BaPtSnGe2 [Fmm2] by LAK (remark: doubtful: the average over energy may be far from the value at the Fermi level itself, and can even change the other way) => density of states within about 0.4 eV of the Fermi level 0.330 states/eV per atom
Al3Mg [Fmmm] by r2SCAN => density of states within about 0.4 eV of the Fermi level 0.362 states/eV per atom, highest zone-centre vibration of the computed cell 336.0 cm⁻¹
Mn4BC [I422] by HSE03 => density of states within about 0.4 eV of the Fermi level 0.755 states/eV per atom, highest zone-centre vibration of the computed cell 620.1 cm⁻¹
CuPt3Sr2 [R-3m] by r2SCAN+SOC => density of states within about 0.4 eV of the Fermi level 0.447 states/eV per atom
Nb6C2ON3 [Cm], under biaxial strain of -2.4% in the (001) plane by MS-PBEl => density of states within about 0.4 eV of the Fermi level 0.149 states/eV per atom
AuPtMg2Sb2 [P-4m2] by HSE06 => density of states within about 0.4 eV of the Fermi level 0.264 states/eV per atom
InAu3 [Pm-3m] by HSE06 => density of states within about 0.4 eV of the Fermi level 0.263 states/eV per atom, highest zone-centre vibration of the computed cell 140.2 cm⁻¹
Ga2HgAgLa [F222] by r2SCAN => density of states within about 0.4 eV of the Fermi level 0.378 states/eV per atom, highest zone-centre vibration of the computed cell 234.3 cm⁻¹
V2Se [P4/nmm] by rVV10 => density of states within about 0.4 eV of the Fermi level 0.846 states/eV per atom, highest zone-centre vibration of the computed cell 317.7 cm⁻¹
Ti4Si3GeS4 [I-42m] by PBEsol => density of states within about 0.4 eV of the Fermi level 0.267 states/eV per atom, shear modulus (Hill average) 100.7 GPa, Young's modulus (Hill average) 244.3 GPa, elastic constant C11 314.4 GPa, elastic constant C12 53.93 GPa, elastic constant C13 65.97 GPa
L12 trinickel aluminide by PBEsol => density of states within about 0.4 eV of the Fermi level 0.955 states/eV per atom, spin polarisation near the Fermi level -24.21 %, largest spin moment on one atom 0.250 μB; vs measured: ordered moment 0.075 μB (cubic Cu3Au type (L1_2), for Ni, magnetisation)
PtTeSe [P3m1] by PBEsol (remark: doubtful: it relaxed to a cell whose proportions differ from the given one's by over 8%) => density of states within about 0.4 eV of the Fermi level 0.348 states/eV per atom, highest zone-centre vibration of the computed cell 188.6 cm⁻¹